Ti4SiC2As (space group P-6m2) / LDA / volume: 12 Å³/atom
WC-type ZrS (space group P-6m2), -2% biaxial strain in the (10-10) plane / PET-OMAD-S (machine-learned potential) / volume: 17 Å³/atom; vs experiment: unstrained ZrS (P4/nmm): volume = 19.88 Å³/atom (diffraction)
2H-CuAlO2 (space group P63/mmc), at 8 GPa / PET-MAD-S 1.6 (machine-learned potential) / volume: 10 Å³/atom; vs experiment: CuAlO2 (P63/mmc) at ambient pressure: volume = 9.99 Å³/atom (diffraction)
Ni3In2Sn (space group P6/mmm) / r2SCAN / volume: 17 Å³/atom
Br$_4$InNaRb$_2$ (space group P2/m) / MACE-MPA-0 (machine-learned potential) / volume: 38 Å³/atom
Ca2OS (space group R-3m) / HSE06 / volume: 18 Å³/atom
AuB$_2$Ti$_2$ (space group Cmmm) / PET-OMAD-S (machine-learned potential) / volume: 11 Å³/atom
MoV (space group Cmmm) / LDA / volume: 14 Å³/atom